PBEsol gives Hf4Ge4Se3S (I4mm) an incompressibility of 125 GPa.

r2SCAN predicts that Pb2CdS3 (P-3m1) has a lowest zone-center optical phonon frequency (negative if imaginary) of 45.61 1/cm.

HSE06 predicts that SnGeTiO6 (P312) (remark: without LO-TO splitting) has a highest phonon wavenumber at q = 0 (without LO–TO splitting) of 755 1/cm.

r2SCAN gives NaLiAg2HfS4 (P-42m) (+1% (001) biaxial strain) an E_strained − E_unstrained of 1.105 meV atom⁻¹ and a ⟨σ∥⟩ (tension positive) of 0.703 GPa.

OFR2 gives ScNb2Si2 (P4/mbm) a volume per atom of 16.2 Å^3/atom.

PET-MAD-S 1.6 (machine-learned potential) gives YRh2Sn (I4/mmm) (remark: doubtful: it relaxed to a cell whose proportions differ from the given one's by over 8%) an incompressibility of 143 GPa.

HSE06 gives HgZn3TeSe3 (Pm) a ρ of 6.080 g/cm^3, an average distance from each atom to its closest neighbor of 2.521 Å, a lattice parameter a of 5.928 Å, a lattice parameter b of 4.187 Å, a c of 8.376 Å and a β angle of the conventional unit cell of 90.19 deg.

LDA predicts that Nb2Tl (I4/mmm) has a N(E) within ~0.2 eV of EF of 0.816 states/eV per atom and a mean Fermi speed of 3.509 10⁵ m/s.

MACE-MPA-0 (machine-learned potential) gives Ag2Zn (I4/mmm) (-1.2% (100) biaxial strain) a volume per atom of 16.6 Å^3/atom.

PBEsol gives half-Heusler LiCdP (F-43m) a volume per atom of 18.4 Å^3/atom.

LDA predicts that NaLiClI (Cc) has a calculated bandgap of 3.62 eV.

r2SCAN predicts that Co2Fe3 (C2/m) (-2.4% (001) biaxial strain) (remark: without LO-TO splitting) has a highest phonon wavenumber at q = 0 (without LO–TO splitting) of 328 1/cm.

rVV10 gives WZrS2Se2 (P3m1) (remark: without LO-TO splitting) a highest phonon wavenumber at q = 0 (without LO–TO splitting) of 365 1/cm.

HSE06 gives Zr3Cu3SiGe2 (P-62m) a volume per atom of 16.0 Å^3/atom.

HSE06 predicts that Ti3Ir2NiSi3 (P-62m) (remark: doubtful: it includes the strain energy of another functional's geometry) has a formation energy of -0.87 eV per atom.

MS0 gives YSn2N3 (I4/mmm) a N(E) within ~0.2 eV of EF of 0.290 states/eV per atom.

r2SCAN+rVV10 predicts that Ni2GeO4 (Fd-3m) (at 12 GPa) has a magnetic moment of 0.57 μB/atom.

B3LYP predicts that beta-PbO2 (uniaxial [100] strain of -1.5%) has an E_strained − E_unstrained of 0.365 meV atom⁻¹ and a σ_uniaxial (tensile > 0) of -0.809 GPa.

r2SCAN gives wurtzite InP (P63mc) (-2.4% uniaxial strain along [11-20]) an E_strained − E_unstrained of 4.452 meV atom⁻¹ and a σ_uniaxial (tensile > 0) of -2.324 GPa.

PET-OMAD-S+D3(BJ) (machine-learned potential) gives Ba2AlTaO6 (Fm-3m) an incompressibility of 176 GPa.

PBEsol gives MgPbSn4Se6 (P2/m) (+1.2% shear deformation between [001] and [010]) an E_strained − E_unstrained of 0.498 meV atom⁻¹ and a σ_shear of 0.515 GPa.

TM gives Hf4GaPC2 (P-6m2) a volume per atom of 15.4 Å^3/atom.

HSE06 gives Cd4Zn2Al (I4/mmm) (remark: doubtful: it includes the strain energy of another functional's geometry) a formation energy of 0.16 eV per atom.

r2SCAN+rVV10 predicts that Pb2AlNbO6 (Pmm2) has a formation energy of -2.41 eV per atom.

HSE06 gives Sc2Zr2FeRuCo2 (I4mm) a calculated bandgap of 0.00 eV.

HSE06+D3(BJ) predicts that CuZnI3Br (P1) has a calculated bandgap of 0.00 eV.

Experimentally, LiNbO3 (R3c) has a static permittivity of 28 (single crystal, along polar axis). PBEsol predicts that LiNbO3 (P4mm) has an ε(0) of 39.9.

PBEsol predicts that Ga3Al2BAs6 (P3m1) (remark: doubtful: the gap is so narrow that the bands may be crossed or inverted) has a calculated minimum vertical band gap of 0.065 eV.

r2SCAN gives GeSnS2 (C2/m) (remark: without LO-TO splitting) a highest phonon wavenumber at q = 0 (without LO–TO splitting) of 246 1/cm.

Experimentally, LaWN3 (R3c) has a band gap of 1.2 eV (powder). HSE06 gives LaWN3 (P21/m) a calculated bandgap of 2.69 eV.

r2SCAN+D3(BJ) predicts that LuBrI2 (P2_1/m) (-1.5% (010) biaxial strain) has a volume per atom of 35.9 Å^3/atom.

BEEF-vdW gives Pt2ZrTiS4Se4 (C2/m) a formation energy of -0.75 eV per atom.